Computed values

| Formula | Space group | Theory | Remark | Volume [Å³ per atom] | lab value |
|---|---|---|---|---|---|
| CsSnI$_3$ | #62 | PBEsol | it relaxed far from the starting structure | 45.0 | volume = 43.59 Å³/atom (300 K, diffraction) |